Computed values

BaPbTi2O6 (Amm2), +1.5% biaxial strain in the (001) plane, other dimensions held by DFT (PBEsol) → electron band mass 0.83 m₀
LuCuAsI (#156) by PET-OMat-S+D3(BJ) (machine-learned potential) → formation enthalpy -0.55 eV per atom
scandium tantalate (#7), at 3 GPa by PBE0 → computed minimum direct band gap 5.474 eV
InGaS2 (#164), +0.75% biaxial strain in the (0001) plane by PET-OMAD-S+D3(BJ) (machine-learned potential) → strain energy 0.888 meV per atom, average in-plane stress (tensile positive) 0.836 GPa
La6CdInC2 (#123), +0.8% biaxial strain in the (110) plane by MACE-MPA-0 (machine-learned potential) → strain energy 0.962 meV per atom, average in-plane stress (tensile positive) 0.682 GPa
Y2ScAlO6 (#187), +1% biaxial strain in the (0001) plane, other dimensions held by DFT (PBE) → strain energy 2.661 meV per atom, average in-plane stress (tensile positive) 3.443 GPa
CsCd4As3 (P4/mmm) by DFT (PBE) → cell volume per atom 29.0 Å³ per atom [expt.: volume = 27.29 Å³/atom (200 K, diffraction)]
vanadium pentoxide (#63) by DFT (LDA) → computed bandgap 2.03 eV [expt.: V2O5 (layered bulk V2O5, Pmmn): optical gap = 2.35 eV (optical measurement from earlier literature)]
Nb2Ru3Co3 (#115) by DFT (r2SCAN) → DOS near E_F (about ±0.2 eV) 1.006 states/eV per atom
CoNiPbS4 (#8) by DFT (PBEsol) → formation enthalpy -0.27 eV per atom
NbSn3Se8 (P-6m2) by PBE+D3(BJ) → DOS near E_F (about ±0.4 eV) 0.500 states/eV per atom
calcium chloride (#225), +2% biaxial strain in the (001) plane by AM05 → cell volume per atom 25.7 Å³ per atom [expt.: unstrained CaCl2 (Pnnm): volume = 28.09 Å³/atom (diffraction)]